Calculated properties

PBE predicts that the (110) face of Ta2NbRu3 [P4/mmm] (6.4 Å film) (remark: doubtful: it includes the strain energy of another functional's geometry) has a surface energy of 2.40 J/m2.
r2SCAN gives B2 ScRh [Pm-3m] a lattice constant a of 3.211 Å. In the lab, ScRh (Pm-3m) shows a = 3.206 Å (experimental lattice constant quoted from earlier work).
PET-MAD-S 1.6 (machine-learned potential) gives Ta2NbCN2 [Amm2] a lowest optical phonon at the zone centre (negative if imaginary) of 173.9 cm⁻¹.
PBEsol predicts that the (110) face of rocksalt zirconium nitride (11.2 Å film) has a work function of 2.86 eV. When ZrN (Fm-3m) is measured, the work function is 3.9 eV.
LDA predicts that the (11-20) face of In3AsSb2 [P3m1] (4.5 Å film) has an ionization potential of 5.02 eV.
PET-OMAD-S (machine-learned potential) predicts that InGaAl2P3As [Ima2] has a volume of 22.1 Å³/atom.
PET-OMat-S (machine-learned potential) gives a substitutional Al impurity at the Si site (Al(Si)) in CdSiH6 [R-3] (1 in 4) a substitution energy of 0.33 eV.
vdW-DF-cx gives the (110) surface of GeSiO4 [C2221] (10.2 Å film) an ionization potential of 8.39 eV.
PBEsol predicts that μ-Ta6Fe7 has a volume of 13.5 Å³/atom.
HSE06@PBE gives the (100) face of CsKH2F4 [I422] (11.9 Å film) (remark: doubtful: the cells may differ in a second way, such as a distortion that only some of them made, so their differences needn't come from the stated change) an ionization potential of 9.33 eV.
rev-vdW-DF2 gives a sheet of alpha-GeSe [Pnma] (2 layers) (remark: doubtful) an electron effective mass of 0.17 m_e.
HSE06 gives a neutral vacancy on the Ga sublattice (V(Ga)) (site 2 of 2) in ordered In0.5Ga0.5N [P3m1] (32-atom cell) a calculated gap between filled and empty levels of 0.921 eV, a net spin moment of the cell of 2.998 μB and a largest spin moment on one atom of 0.591 μB.
SevenNet-0 (machine-learned potential) predicts that the neutral Ti self-interstitial (Ti(i)) in TiSnTaS6 [P3m1] (36-atom cell, from the pure elements) (remark: doubtful: it includes the strain energy of another functional's geometry) has a formation energy of -2.52 eV.
PW91 predicts that PtAu [P4/mmm] has a bulk modulus of 178 GPa.
LDA predicts that a free-standing 2D crystal of AlScO3 [P3m1] (1 layer) (remark: doubtful) has an electron affinity of 6.93 eV.
LDA predicts that a neutral O vacancy in ZnO [F-43m] (32-atom cell, Zn-rich) (remark: doubtful: it includes the strain energy of another functional's geometry) has a formation energy of 1.42 eV.
revPBE gives the (010) face of Mn2CoNiP2 [P2_1/m] (6.8 Å film) a magnetic moment of 1.00 μB/atom.
PW91 predicts that the (10-10) surface of SnGe [P63/mmc] (17.8 Å film) (remark: doubtful) has a density of states within about 0.2 eV of the Fermi level of 0.451 states/eV per atom.
PBE gives FeCoPtNi [Pmmm] a density of states within about 0.4 eV of the Fermi level of 0.766 states/eV per atom, a spin polarisation near the Fermi level of -46.02 % and a largest spin moment on one atom of 2.936 μB.
PBEsol gives a substitutional Si impurity at the Sb site (Si(Sb)) (site 2 of 2) in a sheet of GeSb2Te4 (GST124) (12.5% Si) (remark: doubtful) a work function of 4.69 eV.
r2SCAN gives the (010) face of V2TaMoC4 [C2/m] (6.0 Å film) a work function of 4.26 eV.
SevenNet-l3i5 (machine-learned potential) predicts that a neutral Si-on-Zr antisite (site 1 of 2) in Zr2GeSiO8 [I-4] (24-atom cell, from the pure elements) has a formation energy of 6.09 eV.
PBE+D3(BJ) predicts that a substitutional S impurity at the Se site (S(Se)) (site 3 of 4) in ordered In0.75Ga0.25Se [P3m1] (1 in 16) has a lattice constant a of 3.954 Å, a lattice constant c of 16.56 Å, a mean distance from the doped site to its 3 nearest neighbours of 2.540 Å and a change in volume per atom of -0.656 %.
r2SCAN predicts that a substitutional Cl impurity at the S site (Cl(S)) (next to 2 Mo and 1 Re) in MoReS2Te2 [Imm2] (1 in 8) has a substitution energy of 0.58 eV.
PBEsol gives CoNiRu [Imm2] a formation energy of 0.12 eV/atom.
rev-vdW-DF2 predicts that a sheet of CrPSe4 [C2/m] (1 layer) has an electron affinity of 5.29 eV.
r2SCAN+rVV10 predicts that the (100) face of ThSb2 (thorium diantimonide) [P4/nmm] (8.7 Å film) (remark: doubtful: it includes the strain energy of another functional's geometry) has a surface energy of 1.22 J/m2.
PET-OMat-S (machine-learned potential) predicts that Cs2InBiBr5Cl [I4mm] has a highest zone-centre vibration of the computed cell of 185.7 cm⁻¹.
PBE gives a substitutional Zn impurity at the In site (Zn(In)) in InBi (indium bismuthide) [P4/nmm] (1 in 16) a density of states within about 0.4 eV of the Fermi level of 0.402 states/eV per atom.
SCAN predicts that the (100) surface of Li2AgSb [Cmcm] (8.1 Å film) has an ionization potential of 3.51 eV.
MACE-MPA-0 (machine-learned potential) gives a free-standing 2D crystal of Hf2ZrSnSe8 a formation energy of -1.07 eV/atom.
HSE06@PBE predicts that the (11-20) face of CdPbSSe [R3m] (6.1 Å film) has an electron affinity of 2.90 eV.